Simulation summary

formula & symmetry & functional & remark & heat of formation [eV atom⁻¹] & observed \\
\hline
Ag2POF5 & Imm2 & SevenNet-0 (machine-learned potential) & - & -1.7 & - \\
GaK₄I₅ & No. 79 & AM05 & doubtful: it includes the strain energy of another functional's geometry & -1.3 & - \\
MgSn2 & C2/c & DFT-PBEsol & - & -0.1 & - \\
Cd₂YLa & No. 225 & r2SCAN+SOC & - & -0.4 & - \\
LaGe₂NbO₈ & No. 82 & DFT (LDA) & doubtful: it includes the strain energy of another functional's geometry & -2.6 & - \\
AlCd₂CuS₄ & No. 82 & rev-vdW-DF2 & - & -0.9 & - \\
TiHfCa₂Sb₄ & No. 10 & hybrid DFT (HSE06) & - & -0.8 & - \\
TiPbS₂Se₂ & No. 156 & r2SCAN-L & doubtful: it includes the strain energy of another functional's geometry & -0.7 & - \\
LaPtSb & F-43m & PET-OMat-S (machine-learned potential) & - & -1.2 & - \\
Rh₂Ru₇ & No. 162 & hybrid DFT (HSE06) & - & 0.1 & - \\
Hf₂Y₂GeSi & No. 99 & DFT-PBEsol & - & -0.7 & - \\
IrGe & No. 166 & DFT-PBEsol & - & -0.1 & IrGe (Pnma): formation enthalpy -66.2 kJ/mol (by direct synthesis calorimetry) \\
PdSr₂Ba₂ & No. 123 & DFT (r2SCAN) & - & -0.3 & - \\
TaTiFe4 & F-43m & r2SCAN+rVV10 & doubtful & -0.2 & - \\
SrBaSeSO₈ & No. 156 & DFT-PBEsol & - & -2.0 & - \\
In3Ga3SbAs5 & Pmm2 & hybrid DFT (HSE06) & - & -0.3 & - \\
Pd2Cd3 & P-3m1 & RPA@r2SCAN & - & -0.3 & - \\
MoNbHf₄C₆ & No. 12 & DFT-PBEsol & - & -0.8 & - \\
Ni₂AgMo & No. 139 & DFT-PBEsol & - & 0.3 & - \\
NiRu₂ & No. 15 & hybrid DFT (HSE06) & - & 0.1 & - \\
Sr2Se3 & I41md & DFT (LDA) & - & -1.6 & - \\
NbYb₆O₁₂ & No. 148 & MACE-MPA-0 (machine-learned potential) & - & -2.7 & - \\
Li₄OBr₂ & No. 139 & SevenNet-0 (machine-learned potential) & - & -1.7 & - \\
Nb5Zn & Cmmm & PET-OMAD-S (machine-learned potential) & - & 0.0 & - \\